First-principles data

tantalum arsenide (TaAs) (space group I4₁md, #109), biaxially strained by -2.25% in the (001) plane, cell otherwise fixed; PBE (remark: without LO-TO splitting); highest optical phonon frequency at Γ: 272 cm^-1 [observed: TaAs (I41md): highest zone-centre phonon = 261 cm⁻¹ (at room temperature, by polarised Raman scattering, on a single crystal)]
Zn-Pt-In compound ZnPt₂In₃ (space group R3m, #160); PBE; calculated E_g: 0.0 eV
Cu₂CdSnO₄ (copper cadmium tin oxide) (space group C2/m, #12), -2% (001) biaxial strain; PET-MAD-S 1.6 (machine-learned potential); E_strain: 8.209 meV per atom; average in-plane normal stress (+ tensile, − compressive): -4.636 GPa
β-magnesium hydride (space group Pa3̄, #205); WC; calculated smallest valence-to-conduction band gap at the same k-point: 3.456 eV
ZnCdPb₄O₆ (zinc cadmium lead oxide) (space group Cm, #8); PBE (remark: doubtful); harmonic mean of the directional hole effective masses: 1.051 mₑ
Ca-Mg-Tl compound Ca₆MgTl (space group R3̄m, #166), -1.5% (0001) biaxial strain; PBEsol; cell volume per atom: 32 A^3/atom
AsGa₃P₂ (space group P3m1, #156); LDA; harmonic mean of the directional hole effective masses: 0.157 mₑ
NaS₄Sb₂Tl (space group C2/m, #12); PET-OMAD-S (machine-learned potential); lowest zone-center optical phonon frequency (negative if imaginary): 43.94 cm^-1
Ga3Al5N3As5 (space group Cm), +0.5% biaxial strain in the (100) plane; PET-OMat-S (machine-learned potential); E_strain: 0.413 meV per atom; average in-plane normal stress (+ tensile, − compressive): 0.683 GPa
Ba₂YCu₅S₆ (barium yttrium copper sulfide) (space group C2/m, #12); PBEsol; electron effective mass: 0.52 mₑ
AgZn₂InSe₄ (silver zinc indium selenide) (space group I4̄2m, #121), under 0.5 GPa pressure; PBE; calculated smallest valence-to-conduction band gap at the same k-point: 0.406 eV
Cd₂HgS₃ (cadmium mercury sulfide) (space group Imm2, #44), -2.25% (001) biaxial strain; PBEsol; cell volume per atom: 25 A^3/atom
F₂Fe₂O₃Rb₂ (space group C2/m, #12); PBE+U; unit-cell parameter a: 11.97 angstrom; cell parameter along the b axis: 8.801 angstrom; c lattice constant: 6.649 angstrom; lattice parameter β (conventional cell): 91.80 °
tungsten diselenide (WSe₂), 2D sheet, lattice parameters set to WS₂ values; HSE06@PBE; valence band maximum below the vacuum level: 5.2 eV
Sr2CrSO6 (space group I4/m); r2SCAN; max. atomic spin moment m_s: 3.650 μB
As2S3, sheet; r2SCAN; electron affinity: 3.6 eV